Calculated properties

| Formula | Space group | System | experiment | Method | Result |
|---|---|---|---|---|---|
| akimotoite (MgSiO3) | R-3 | - | a = 4.722, c = 13.56 Å (ilmenite, hexagonal setting, powder X-ray diffraction) | RPBE | a 4.818 Å; unit-cell edge length c 13.869 Å |
| BaFeF4 | Cmc21 | - | ordered moment = 4.2 μB (for Fe) | B3LYP | spin contribution to the Fe magnetic moment 3.40 Bohr magnetons |
| sulvanite NbCu3S4 | - | at the r2SCAN geometry | - | LAK | calculated Eg 1.90 eV |
| TaCl5 | No. 12 | - | volume = 26.38 Å³/atom (193 K, diffraction) | HSE06 | atomic volume 35.8 A^3/atom |
| tetragonal Na3PS4 | No. 114 | - | band gap = 4.05 eV (powder, UV-vis diffuse reflectance) | HSEsol | calculated smallest direct gap 3.31 eV |
| cubic CsSnCl3 | Pm-3m | - | band gap = 2.83 eV (cubic perovskite, powder, 300 K, UV-visible diffuse reflectance) | LAK | calculated smallest direct gap 1.48 eV |
| chalcopyrite GaAgSe2 | - | - | a = 5.985, c = 10.9 Å (chalcopyrite, 298 K) | revPBE+D3 | a 5.982 Å; unit-cell edge length c 10.872 Å |
| Bi2Pb3S6 | No. 63 | - | volume = 25.89 Å³/atom (diffraction) | vdW-DF2 | atomic volume 29.0 A^3/atom |